First-principles data

PET-OMat-S (machine-learned potential) gives orthorhombic GeWO5 (Pmc21, no. 26) a VRH shear modulus G of 85.76 GPa, a VRH Young's modulus of 223.7 GPa, a Hill-averaged Poisson ratio of 0.304, a longitudinal wave speed cL in a polycrystal of 6.973 km s⁻¹, a transverse acoustic velocity vT in polycrystalline form of 3.699 km s⁻¹ and a θD^el of 527.0 K.
PBEsol predicts that tetragonal CoNi3Ge2Si2 (P4mm, no. 99) (uniaxial strain ∥ [001]: +1.6%, transverse dimensions constant) has a density of states within about 0.2 eV of the Fermi energy of 0.224 states/eV per atom, a ΔE vs. the undeformed cell of 3.270 meV per atom and a uniaxial stress (+ tensile, − compressive) of 5.483 GPa.
PBE+D3(BJ) gives As4S3Se3 (Cm) (-0.75% biaxial strain in the (100) plane) a ΔE vs. the undeformed cell of 1.026 meV per atom and an average in-plane stress (tensile positive) of -0.826 GPa.
PBEsol predicts that Hf2ZrTiN4 (P2/m) (-2% biaxial strain in the (001) plane) has a longest Hf bond length in the first coordination shell of 2.243 Å and an εzz (z normal to the (001) plane) of 1.753 %.
PBE predicts that a sheet of GeF4 has a lowest zone-center optical phonon frequency (negative if imaginary) of 130.7 cm^-1.
PBEsol predicts that hexagonal tantalum niobium phosphide TaNbP2 (P-6m2, no. 187) has a formation energy per atom of -1.05 eV/atom.
HSE06 gives monoclinic yttrium scandium indium nitride YScInN3 (C2/m, no. 12) a calculated minimum vertical band gap of 2.621 eV.
MACE-MPA-0 (machine-learned potential) gives Si5CGe4 (R3m) (-1% uniaxial strain along [0001]) a volume of 19.5 Å^3/atom.
PBE predicts that trigonal copper zinc oxide CuZnO2 (P3m1, no. 156) (using the CdZnO2 cell parameters) (remark: doubtful: a control may not isolate what it is meant to, or may not be quite as described) has a mean nearest-neighbour (NN) spacing of 2.010 Å and an average distance from the Cu site to its 4 nearest neighbors of 2.060 Å.
r2SCAN gives monoclinic VCuI2H (P2/m, no. 10) (remark: doubtful: it includes the strain energy of another functional's geometry) a formation energy per atom of -0.13 eV/atom.
PET-OMat-S (machine-learned potential) predicts that tetragonal PtNi3Al4 intermetallic (P4/mmm, no. 123) has a volume of 12.7 Å^3/atom.
PBE predicts that rhombohedral barium hafnium oxide Ba4HfO6 (R-3c, no. 167) (-0.5% (0001) biaxial strain) has an εzz (z normal to the (0001) plane) of 0.233 %.
PBEsol gives trigonal scandium aluminum gallium nitride Sc2AlGaN4 (P3m1, no. 156) a calculated band gap of 2.20 eV.
PBE+D3(BJ) gives rhombohedral bismuth sulfide Bi2S3 (R-3m, no. 166) a volume of 25.4 Å^3/atom. In the lab, Bi2S3 (Pnma) shows a volume of 25.11 Å³/atom (diffraction).
TPSS gives tetragonal Pt2CuIn intermetallic (P4/mmm, no. 123) (remark: doubtful: it includes the strain energy of another functional's geometry) a formation energy per atom of -0.37 eV/atom.
optB88-vdW gives MoReS4 (P-6m2) (at 6 GPa) a density of states within about 0.2 eV of the Fermi energy of 0.580 states/eV per atom.
SevenNet-l3i5 (machine-learned potential) gives tetragonal indium sodium selenide InNaSe (P4/mmm, no. 123) a volume of 33.1 Å^3/atom.
PBEsol predicts that MgNiO2 (R-3m) has a formation energy per atom of -1.67 eV/atom.
PBE gives η-AuSn4 (Ccce, no. 68) ((010) plane strained biaxially by +1.6%, remaining dimensions unchanged) a density of states within about 0.2 eV of the Fermi energy of 0.463 states/eV per atom and an average in-plane stress (tensile positive) of 1.543 GPa.
r2SCAN predicts that Pb2HfTiO6 (P4mm) (started as Cm) has a calculated minimum vertical band gap of 3.305 eV.
PET-OMAD-S (machine-learned potential) gives SrAg2Si2 (I4/mmm) (+2% biaxial strain in the (001) plane) a volume of 20.0 Å^3/atom. When unstrained SrAg2Si2 (I4/mmm) is measured, the volume is 20.11 Å³/atom (diffraction).
PBE predicts that orthorhombic hafnium zirconium selenide Hf2ZrSe6 (Immm, no. 71) has a ρ_calc of 7.238 g/cm³, a mean nearest-neighbour (NN) spacing of 2.793 Å, a length of lattice vector a of 4.351 Å, a b of 6.624 Å, a c of 14.68 Å and an average distance from the Se site to its 4 nearest neighbors of 2.847 Å.
PBE predicts that zinc-blende CdTe (using the HgTe cell parameters) has a bulk elastic modulus of 32 GPa. Measurements on unstrained CdTe (zincblende, F-43m) find a bulk modulus of 42.5 GPa (ultrasonic).
PBE+D3 predicts that rhombohedral Ba3Al3SiGe2 (R32, no. 155) has a density of states within about 0.2 eV of the Fermi energy of 0.552 states/eV per atom.
PBE gives rhombohedral LaGaB2O6 (R3, no. 146) a volume of 12.0 Å^3/atom.
r2SCAN predicts that α-Cr2O3 (remark: doubtful) has a mh* (harmonic average over directions) of 3.010 m₀.
PBEsol gives γ-WO3 (-2% (001) biaxial strain) (remark: doubtful) an effective mass of electrons of 0.41 m₀. Measurements on unstrained WO3 (P21/c) find an electron mass of 0.9 m_e (298 K, approximate value).
PBEsol predicts that tetragonal TiCd intermetallic (P4/nmm, no. 129) has a density of states within about 0.2 eV of the Fermi energy of 0.612 states/eV per atom and a Fermi-surface average of vF of 3.566 10⁵ m/s.
PBE gives tetragonal sodium lithium chloride NaLiCl2 (P4/mmm, no. 123) a formation energy per atom of -1.82 eV/atom.
GFN1-xTB (tight binding) predicts that trigonal Ge7Si (P3m1, no. 156) has a volume of 24.0 Å^3/atom.
PBE predicts that cubic hafnium platinum silicide HfPtSi (F-43m, no. 216) (at a pressure of 16 GPa) has a calculated minimum vertical band gap of 2.193 eV.
PBEsol gives an atomically thin sheet of MoSSe (biaxial strain ε∥ = +2%) (remark: doubtful) an electron affinity of 3.92 eV.